Simulation summary

Task: estimate the evGW@r²SCAN result for ScGaF6 (space group R-3).
Answer: calculated band gap 13.03 eV

Q: What does DFT-HSE06 give for SnC2N2Se2 (space group P-1)?
A: The calculated band gap is 2.88 eV.

Task: estimate the r²SCAN+SOC result for Sr4Pd8Bi3Sb (space group Fmm2) (under biaxial strain of -3% in the (010) plane).
Answer: calculated band gap 0.00 eV

Task: estimate the mBEEF result for LaIrGaSi (space group Cmcm).
Answer: calculated band gap 0.00 eV

Q: What does TASK give for LaY2Co4Pb2 (space group C2/m)?
A: The calculated band gap is 0.00 eV.

Task: estimate the WC result for Sn2Cu5S7 (space group C2).
Answer: calculated band gap 0.00 eV
In experiments on Sn2Cu5S7 (C2), the optical gap is 1.45 eV (film, 298 K, slight Cu2-xS impurity, Tauc plot).

Task: estimate the v2-sregTM result for WZ GaAs.
Answer: calculated band gap 0.89 eV
As measured, GaAs (zincblende, F-43m) has a band gap of 1.42 eV (300 K, spectroscopic ellipsometry).

Q: What does evGW@r²SCAN give for SO2 (space group Aea2) (P = 0.5 GPa)?
A: The calculated band gap is 7.79 eV.

Task: estimate the DFT-HSE06 result for Y3PbC (space group Pm-3m).
Answer: calculated band gap 0.00 eV

Q: What does DFT-r2SCAN give for PbSn2S3 (space group P-3m1) (uniaxially strained by -2.25% along [1-100], zero transverse strain)?
A: The calculated band gap is 0.00 eV.

Q: What does WC give for K2SnHfSe4 (space group P2/m) (P2/m ordering, 46% unlike pairs) (remark: doubtful: the gap is so narrow that the bands may be crossed or inverted)?
A: The calculated band gap is 0.05 eV.

Task: estimate the CAM-B3LYP result for orthorhombic SiP (space group Cmc21) (remark: doubtful: the k-mesh, or the interpolation on it, may be too coarse).
Answer: calculated band gap 5.39 eV
When it is measured, the band gap is 1.71 eV.

Q: What does DFT (LDA) give for BaAg2TiSSe3 (space group Cm)?
A: The calculated band gap is 0.32 eV.

Task: estimate the DFT-r2SCAN result for MgLa4Ag2Zn (space group R-3m) (uniaxial strain ∥ [0001]: +1%).
Answer: calculated band gap 0.00 eV

Q: What does DFT-HSE06 give for Nb4CN3 (space group Cmmm)?
A: The calculated band gap is 0.00 eV.

Q: What does DFT-HSE06 give for HfTiSe2Te2 (space group C2/m) (cell parameters taken from HfSnSe2Te2)?
A: The calculated band gap is 0.00 eV.

Q: What does DFT-HSE06 give for PbCd3S2Se2 (space group R3m)?
A: The calculated band gap is 1.87 eV.

Task: estimate the HSE12s result for Cu5WSi4 (space group P4/mmm).
Answer: calculated band gap 0.00 eV

Task: estimate the DFT-PBEsol result for SrCoNiP2 (space group F222) (F222 ordered phase).
Answer: calculated band gap 0.00 eV

Q: What does DFT-HSE06 give for Pb2V3O8 (space group C2/m)?
A: The calculated band gap is 2.27 eV.

Task: estimate the DFT-PBEsol result for NbSn4 (space group I-42m).
Answer: calculated band gap 0.00 eV

Task: estimate the WC result for Tl3AlSn4 (space group Cmmm).
Answer: calculated band gap 0.00 eV

Task: estimate the DFT-HSE06 result for AlB2 (space group P6/mmm) (+1% uniaxial strain along [11-20]).
Answer: calculated band gap 0.00 eV

Task: estimate the DFT-HSE06 result for PbSnHg2Se4 (space group R3m).
Answer: calculated band gap 0.00 eV

Q: What does DFT-PBEsol give for LaCo2SiN (space group Cmcm) (on the lattice of LaMn2SiN)?
A: The calculated band gap is 0.00 eV.

Q: What does DFT-r2SCAN give for a 2D slab of HfSSe?
A: The calculated band gap is 1.28 eV.

Q: What does EV93 give for Ca3CdO4 (space group Pmmm)?
A: The calculated band gap is 2.67 eV.

Task: estimate the DFT-HSE06 result for BaPdO3 (space group P63mc) (cell parameters taken from CaPdO3).
Answer: calculated band gap 3.29 eV

Task: estimate the r²SCAN+rVV10 result for HfPt2Se5Te (space group P3m1) (cell parameters taken from VPt2Se5Te).
Answer: calculated band gap 0.00 eV

Task: estimate the mBEEF result for wurtzite-derived Mg2PN3 (under biaxial strain of -2.4% in the (100) plane).
Answer: calculated band gap 4.77 eV
Experiment gives unstrained Mg2PN3 (Cmc21) a band gap of 5.3 eV (powder, N K-edge X-ray emission and absorption spectroscopy).

Task: estimate the DFT-r2SCAN result for U2PtC2 (space group I4/mmm).
Answer: calculated band gap 0.00 eV
In experiments on it, the band gap is 0 eV (a metal, no gap).

Q: What does DFT-HSE06 give for La2S2HF (space group Ama2)?
A: The calculated band gap is 3.18 eV.